Computed values

We ran rev-vdW-DF2 on a V(Te)⁰ center (next to 3 Sb) in GeSb₂Te₄ (GST-124) (space group R3m, #160) (supercell size: 28 atoms, reference: pure elements) and found that its formation energy is 1.52 eV.
When ordered Sn₀.₂₅Si₀.₇₅ (space group P2/m, #10) is calculated with DFT (PBEsol) (remark: doubtful: the gap is so narrow that the bands may be crossed or inverted), the calculated energy band gap is 0.07 eV.
We ran DFT (PBE) on CoNiSi₂ (space group Pmn2₁, #31) and found that its lattice parameter along the a axis is 3.167 Å, its lattice parameter b is 5.214 Å, its c-axis length is 5.796 Å, its mass per unit volume is 6.031 g/cm^3, its ⟨d_NN⟩ is 2.278 Å and its smallest interatomic separation is 2.264 Å.
We ran r²SCAN+rVV10 on a Se(Ge)⁰ center (next to 1 Se and 2 Te) in SnGeSeTe (space group Pm, #6) (supercell size: 32 atoms, reference: pure elements) and found that its formation energy is 1.10 eV.
We ran r2SCAN meta-GGA on a (11-20)-oriented surface of ordered Si₀.₅Ge₀.₂₅Sn₀.₂₅ (space group P3m1, #156) (H-terminated 8.1 Å slab) and found that its VBM depth below vacuum is 4.79 eV.
When rock-salt PbTe (space group Fm-3m) is calculated with revTPSS, the cell volume per atom is 34.1 Å³/atom. In experiments on it, the volume is 33.60 Å³/atom (diffraction).
We ran DFT (PBEsol) on a (1 1 0)-oriented surface of ordered Hf₀.₅Ti₀.₅Si₂ (space group F222, #22) (4.2 Å thick film) and found that its workfunction is 3.65 eV.
We ran PET-OMAD-S (machine-learned potential) on MoRu (space group P-6m2, #187) and found that its cell volume per atom is 14.3 Å³/atom.
We ran GFN1-xTB (tight binding) on a W(Nb)⁰ center (site 3 of 3) in WNb₃S₇Se (space group P3m1, #156) (supercell size: 36 atoms) and found that its mean density of states in a window of roughly ±0.4 eV centred on E_F is 0.716 states/eV per atom.
We ran r²SCAN+D4 on an isolated sheet of Cu₂SO₄ (dicopper sulfate) (space group Fddd, #70) (layer count 3) and found that its energy of cleavage is 0.57 J/m^2.
When a (11-20)-oriented surface of InAlAsSb (space group R3m, #160) (8.7 Å thick film) is calculated with r2SCAN meta-GGA (remark: doubtful: it includes the strain energy of another functional's geometry), the surface energy is 0.59 J/m^2.
When a (11-20)-oriented surface of PbSnSSe (space group R3m, #160) (12.8 Å thick film) is calculated with DFT (PBE), the EA is 3.59 eV.
When a (0 0 1)-oriented surface of rutile molybdenum(IV) oxide (space group P4₂/mnm, #136) (4.8 Å thick film) is calculated with DFT (PBE) (remark: doubtful: a missing or small moment may come from starting with too little spin, or none), the surface energy is 1.35 J/m^2.
We ran DFT (PBE) on a neutral P-on-Ga antisite in wurtzite GaP (space group P63mc) (36-atom cell, Ga-rich) and found that its formation energy is 3.46 eV.
We ran DFT (PBEsol) on ordered GaP₀.₄As₀.₆ (space group Imm2, #44) and found that its bulk modulus B_0 is 76 GPa.
We ran PET-OMat-S (machine-learned potential) on a (0 1 0)-oriented surface of VWCo₂Si₂ (space group Pmc2₁, #26) (6.8 Å thick film) and found that its surface energy is 2.76 J/m^2.
When a P(S) center in MgCo₂S₄ (magnesium cobalt sulfide) (space group Fd-3m, #227) (1 of 16 replaced) is calculated with DFT-LDA (remark: doubtful: it includes the strain energy of another functional's geometry), the energy of substitution is 1.45 eV.
When a (0 1 0)-oriented surface of RbAgHfTe₃ (space group P2₁/m, #11) (6.3 Å thick film) is calculated with DFT (PBEsol), the workfunction is 4.30 eV.
We ran DFT-LDA on the (110) surface of zinc-blende SiGe (space group F-43m) (9.8 Å film, hydrogen-capped) and found that its calculated minimum vertical band gap is 1.081 eV.
We ran DFT (PBEsol) on a (0 0 1)-oriented surface of FeGa₃ (iron trigallide) (space group P4₂/mnm, #136) (13.0 Å thick film) and found that its largest local magnetic moment (spin contribution) is 1.173 μB.
We ran DFT (PBE) on Ga substituting for Cu in Cu3Pt (space group Pm-3m) (1 in 24) and found that its lattice parameter along the a axis is 3.735 Å, its mean dopant–neighbour distance over the 12 closest atoms is 2.659 Å and its per-atom volume change ΔV/V_0 is 0.565 %.
We ran HSE03 on a Sn(Ti) center in cubic strontium titanium trioxide (space group Pm-3m, #221) (1 of 8 replaced) and found that its calculated widest band gap in the vicinity of the Fermi level is 3.278 eV and its calculated energy gap between occupied and unoccupied states is 3.278 eV. Experimentally, undoped SrTiO3 (Pm-3m) has a band gap of 3.2 eV (powder, photoelectrochemical photocurrent spectrum).
We ran DFT (PBEsol) on P substituting for S in Mg2SSe (space group C2/m) (under -2.4% of biaxial strain in the (11-20) plane ({110} on the underlying cubic axes), 1 in 9) (remark: doubtful) and found that its energy of substitution is 2.95 eV.
When a (1 1 0)-oriented surface of RuIr (space group P4/mmm, #123) (7.6 Å thick film) is calculated with DFT-LDA, the calculated energy band gap is 0.00 eV.